Calculated properties

HSE06 run on hexagonal AlNaO₂ in #194, using the AgAlO₂ cell parameters finished: computed smallest direct gap = 3.208 eV, orientationally averaged effective hole mass (harmonic average) = 1.121 m0
evGW0@r2SCAN run on Ba3ZrTi2O9 in P-3m1 finished: computed smallest direct gap = 4.199 eV
HSE06 run on h-BN in #194, uniaxial strain ε = +1% along [11̄00] finished: computed smallest direct gap = 4.775 eV; vs measured: BN (hexagonal (layered), P63/mmc): smallest direct gap 6.42 eV (film, 300 K, photocurrent excitation spectroscopy)
TPSS run on orthorhombic AgNaO₂ in #63 finished: computed smallest direct gap = 1.090 eV
HSE12s run on rhombohedral PtTi₃S₈ in #166, pressurized to 1.5 GPa finished: computed smallest direct gap = 0.760 eV
HSE06 run on Pb3CdTe4 in R-3m, +2.4% biaxial strain in the (0001) plane, other dimensions held finished: computed smallest direct gap = 1.207 eV, orientationally averaged effective hole mass (harmonic average) = 0.269 m0, strain energy E_s = 11.08 meV per atom, avg. in-plane stress (+ = tension) = 2.148 GPa
HSE06 run on tetragonal ZnNa₂SiSe₄ in #82, pressurized to 4 GPa finished: computed smallest direct gap = 3.318 eV, orientationally averaged effective hole mass (harmonic average) = 0.495 m0
rVV10 run on triclinic C₆H₁₁NO₅ in #1, uniaxial strain ε = +0.5% along [010] finished: computed smallest direct gap = 4.780 eV